First-principles data

NaScW$_{2}$O$_{8}$ in No. 82 by DFT (PBEsol) => calculated band gap 3.29 eV
K$_{2}$AuBr$_{2}$Cl$_{2}$ in No. 65, -1.5% biaxial strain parallel to (001) by PET-OMAD-S (machine-learned potential) => energy relative to the unstrained cell 1.474 meV/atom, mean in-plane stress, positive in tension -0.540 GPa
Pt3Ru3GeSi2 in P-62m by HSE06 hybrid DFT => calculated band gap 0.00 eV
LaScSe$_{2}$ in No. 166, with the lattice vectors of YScSe$_{2}$ by HSE06 hybrid DFT => density of states within about 0.2 eV of the Fermi level 0.417 states/eV per atom, mean Fermi velocity 7.189 10⁵ m/s
Cu$_{2}$NiSiO$_{4}$ in No. 10, +1.6% [001] uniaxial strain by HSE06 hybrid DFT => lowest optical phonon at the zone centre (negative if imaginary) 108.5 cm⁻¹
Au$_{2}$BrI in No. 101 by r2SCAN+D3(BJ) => calculated smallest direct gap 1.853 eV
weberite-type La$_{3}$TaO$_{7}$, +0.5% [100] uniaxial strain by GW (G0W0@r2SCAN) => calculated smallest direct gap 5.403 eV [lab value: unstrained La3TaO7 (orthorhombic weberite, Cmcm): band gap 4.6 eV]
NaLiClI in Cc by DFT (PBEsol) => formation energy -1.58 eV per atom
Hf2ZrS3Te3 in P3m1 by rVV10 => density of states within about 0.2 eV of the Fermi level 0.287 states/eV per atom, shear modulus (Hill average) 19.92 GPa, Young's modulus (Hill average) 49.60 GPa, elastic constant C11 91.16 GPa, elastic constant C12 19.19 GPa, elastic constant C13 12.22 GPa
ScZrRuRh in No. 216 by mBEEF => formation energy -0.90 eV per atom
Sn$_{3}$Si$_{5}$ in No. 160 by r2SCAN meta-GGA => volume 25.2 Å³ per atom
Ga$_{2}$AlInAs$_{3}$Sb in No. 8, +2% biaxial strain parallel to (100) by r2SCAN meta-GGA => lattice constant a 8.336 Å, lattice constant b 8.512 Å, lattice constant c 7.342 Å, density 4.938 g/cm³, mean distance to the nearest neighbour 2.532 Å, shortest distance from Al to its first shell of neighbours 2.494 Å
3R β-CuCNS, +2% strain along [11$\bar{2}$0], no Poisson relaxation by r2SCAN meta-GGA (remark: without LO-TO splitting) => highest zone-center phonon frequency 2196 cm⁻¹ [lab value: unstrained CuCNS (3-layer polytype, R3m): highest zone-centre phonon 2173 cm⁻¹ (powder, Raman)]
HgZn$_{2}$CdTe$_{4}$ in No. 6 by r2SCAN meta-GGA => volume 31.8 Å³ per atom
LaTeI in No. 129 by DFT (PBEsol) (remark: without LO-TO splitting) => highest zone-center phonon frequency 148 cm⁻¹
MgHg$_{2}$S$_{3}$ in No. 9, +3.6% strain along [010], no Poisson relaxation by DFT (PBEsol) => lowest optical phonon at the zone centre (negative if imaginary) 26.47 cm⁻¹
Al$_{2}$SbBi in No. 122 by HSE06 hybrid DFT => calculated band gap 1.15 eV
Pb$_{2}$Se$_{3}$S in No. 166 by r2SCAN meta-GGA => density of states within about 0.4 eV of the Fermi level 0.577 states/eV per atom, highest zone-centre vibration of the computed cell 243.3 cm⁻¹, energy of mixing from PbS2 and PbSe2 in the Fd-3m structure 0.773 meV/atom
Sr$_{2}$AsCl in No. 166, +1% biaxial strain parallel to (0001) by DFT (PBEsol) => volume 30.4 Å³ per atom
AcLaLi₄KCsAs₄ in Cm, monoclinic by PET-MAD-S 1.6 (machine-learned potential) => elastic Debye temperature 248.9 K
cobalt monosilicide (CoSi) in No. 62, +2.4% biaxial strain parallel to (001) by optB88-vdW => volume 12.1 Å³ per atom
Zn$_{2}$STe in No. 156 by r2SCAN meta-GGA => lattice constant a 4.074 Å, lattice constant c 19.98 Å, density 5.038 g/cm³, mean distance to the nearest neighbour 2.428 Å
PtAu$_{3}$ in No. 12, +1.2% biaxial strain parallel to (001) by DFT (PBEsol) => lowest optical phonon at the zone centre (negative if imaginary) 57.26 cm⁻¹
Cd$_{2}$HgSTe$_{2}$ in No. 44 by DFT-LDA (remark: without LO-TO splitting) => highest zone-center phonon frequency 244 cm⁻¹